Simulation summary

compound, space group, system, theory, remark, result, measured
ZnMoO4, P2/c, -1.5% biaxial strain in the (100) plane, r²SCAN, -, calculated band gap 2.53 eV, "unstrained ZnMoO4 (wolframite, P2/c): band gap 3.22 eV"
Y2PtAu intermetallic, P4/mmm, -, r²SCAN, doubtful, "near-Fermi-level density of states (DOS, window half-width ≈ 0.2 eV) 0.657 states/eV per atom; average Fermi velocity 5.818 10⁵ m/s", -
Hg4SSe4Zn, R3m, -, SCAN+rVV10, doubtful: it includes the strain energy of another functional's geometry, formation energy from the elements -0.27 eV/atom, -
Ba2Co3IrCu2 intermetallic, Pm, -, PBEsol+DMFT, -, long-time d-shell moment in the paramagnet (maximum over sites) 1.008 μB; instantaneous d-shell moment (maximum over sites) 1.635 μB; m*/m_band 2.656, -
TaRuSb, F-43m, +3.6% uniaxial strain along [001], r²SCAN, -, density 11.34 g/cm³; mean nearest-neighbour distance 2.679 Å; d_min(Ta–first shell) 2.679 Å; longest Ta–neighbour distance in the first coordination sphere 2.679 Å; mean transverse normal strain -1.129 %, -
Ti2Rh intermetallic, I4/mmm, -, AM05, -, atomic volume 14.8 A^3/atom, -
cadmium mercury selenide (CdHgSe2), I-42d, -, HSE06, -, calculated band gap 0.66 eV, -
potassium lithium telluride (KLiTe), Pnma, -, PBEsol, -, atomic volume 28.1 A^3/atom, KLiTe (P4/nmm): volume 30.12 Å³/atom (diffraction)
yttrium titanium indium nitride (Y2TiInN), P4/mmm, on the lattice of Y2HfInN, HSE06, -, calculated band gap 0.00 eV, -
lithium barium ruthenium oxide (LiBa2RuO6), Fm-3m, -, MACE-MPA-0 (machine-learned potential), -, vL (polycrystal) 4.891 km/s; transverse sound velocity vt of the polycrystalline aggregate 2.606 km/s; Debye temperature ΘD from the average sound velocity 362.0 K, -
Au3NbS3Te, R3m, -, LDA, -, atomic volume 24.8 A^3/atom, -
rubidium aluminum hydride (Rb2AlH5), P4/mmm, on the lattice of Cs2AlH5, HSE12, -, "calculated direct gap Eg,dir 3.746 eV", -
zirconium tantalum silicide (ZrTaSi), I4/mmm, +1.5% shear strain between [001] and [100], r²SCAN, -, mean nearest-neighbour distance 2.745 Å; d_min(Si–first shell) 2.723 Å; longest Si–neighbour distance in the first coordination sphere 2.806 Å, -
Mg2ZnI6, C2/m, on the lattice of Mg2CdI6, LDA, -, calculated band gap 2.20 eV, -
Zr2TiAu intermetallic, P42/mmc, -, PET-MAD-S 1.6 (machine-learned potential), -, B0 114 GPa, -
Sc2Pd2CuAu, Amm2, -, r2SCAN+SOC, -, atomic volume 16.7 A^3/atom, -
iridium palladium germanide (IrPdGe), P-62m, -, TM, -, "near-Fermi-level density of states (DOS, window half-width ≈ 0.2 eV) 0.663 states/eV per atom", -
Pt2CuLi intermetallic, Pmmm, -, LDA (VWN), -, calculated band gap 0.00 eV, -
molybdenum cobalt boride (Mo2CoB2), Immm, -0.5% biaxial strain in the (001) plane, PET-OMAD-S (machine-learned potential), -, energy relative to the unstrained structure 0.822 meV atom⁻¹; avg. in-plane stress (+ = tension) -2.646 GPa, -
barium strontium niobium oxide (BaSrNb2O6), Fm-3m, at 5 GPa, HSE06, without LO-TO splitting, highest-frequency Γ mode without LO–TO splitting 764 cm-1, -
BInN4Sc2, R3m, -, r²SCAN, -, formation energy from the elements -0.60 eV/atom, -
barium lead fluoride (BaPb2F6), Immm, at 5 GPa, r²SCAN, without LO-TO splitting, highest-frequency Γ mode without LO–TO splitting 341 cm-1, -
V6RhPd intermetallic, Pm-3, -, r²SCAN, -, "near-Fermi-level density of states (DOS, window half-width ≈ 0.2 eV) 1.136 states/eV per atom", -
titanium orthosilicate, Cmmm, -, DD-r2SCANH+SOC, -, calculated band gap 3.23 eV, -
PdAu2AgIn intermetallic, P3m1, -, PBEsol, -, wavenumber of the lowest-lying optical phonon at the Brillouin zone centre (negative if imaginary) 67.64 cm-1, -
hafnium indium telluride (HfInTe2), R-3m, -, HSE06, doubtful: it includes the strain energy of another functional's geometry, formation energy from the elements -0.62 eV/atom, -
Al2As2InP, Imm2, at 2 GPa, GFN1-xTB (tight binding), -, atomic volume 22.2 A^3/atom, -
magnesium calcium telluride (MgCaTe2), P4/mmm, -, vdW-DF3-opt1, -, formation energy from the elements -1.29 eV/atom, -
LaAg2Au2In intermetallic, Imm2, -, MACE-MPA-0 (machine-learned potential), -, formation energy from the elements -0.41 eV/atom, -
magnesium aluminum gallium oxide (Mg2AlGa3O8), R-3m, -, HSE06, -, calculated band gap 5.38 eV, -
zirconium tantalum carbide (Zr3TaC4), Cmmm, -, r²SCAN, -, formation energy from the elements -1.02 eV/atom, -
RbReCl6, R-3, -, PET-OMat-S (machine-learned potential), -, wavenumber of the lowest-lying optical phonon at the Brillouin zone centre (negative if imaginary) 27.19 cm-1, -